First-principles data

r2SCAN+rVV10 run on BiBO3 in P21/c finished: cell volume per atom = 12.8 Å^3/atom [experiment: volume = 13.07 Å³/atom (diffraction)]
r2SCAN+rVV10 run on ThPtGa3 in I4mm finished: cell volume per atom = 19.2 Å^3/atom
HSE06 hybrid DFT run on CdCu2GeS2Se2 in C2 finished: cell volume per atom = 21.7 Å^3/atom
r2SCAN+rVV10 run on Rb12O3Br5 in P-62m finished: cell volume per atom = 36.0 Å^3/atom
r2SCAN+rVV10 run on CaNi4Zn in P-6m2 finished: cell volume per atom = 13.7 Å^3/atom
r2SCAN meta-GGA run on Ca3Ga3Si2 in Cmcm finished: cell volume per atom = 21.8 Å^3/atom
r2SCAN meta-GGA run on CuHfPd in P4/nmm finished: cell volume per atom = 16.0 Å^3/atom
r2SCAN meta-GGA run on Pr3BiO4Br4 in P4mm finished: cell volume per atom = 21.8 Å^3/atom